rock-salt sodium bromide
functional: r2SCAN+rVV10
ΔE_f: -1.80 eV atom⁻¹
observed: formation enthalpy = -359.9 kJ/mol (298 K, thermochemical tables)

Li8Sb2Se (I4/mmm, #139)
functional: the learned potential PET-MAD, at its own relaxed structure and not DFT's
MLIP-relaxed volume: 17.69 Å³ per atom
MLFF-predicted E_form after MLFF relaxation: -0.899 eV atom⁻¹
machine-learned force field energy above the hull of competing phases at MLFF-optimised geometries: 31 meV per atom

Ca2OCl2 (P-3m1, #164)
functional: HSE06
theoretical smallest valence-to-conduction band separation at the same k-point: 6.30 eV

zirconium trichloride (Cmcm, #63)
functional: r2SCAN+D4
magnetization M: 0.25 μB per atom